Calculated properties

In the lab, PdSe2 (puckered pentagonal layered, Pbca) shows a work function of 4.88 eV (film, 20 layers, Kelvin probe force microscopy). cubic PdSe₂(110) surface (4.4 Å film) was studied in DFT (PBE), where its work function φ equals 4.92 eV. Within DFT (PBEsol), Mn₂STe(112̄0) surface (space group R3m) (8.3 Å film) (remark: doubtful) is found to have a work function φ of 4.68 eV. Within DFT (PBE), the (100) surface of Ti2BC (space group P21/m) (8.7 Å film) is found to have a work function φ of 3.10 eV. In the lab, C (graphene monolayer, P63/mmc) shows a work function of 4.4 eV (monolayer, UPS). Within rev-vdW-DF2, a sheet of graphite (C) (space group P6₃/mmc) (4 layers) (remark: doubtful) is found to have a work function φ of 4.49 eV.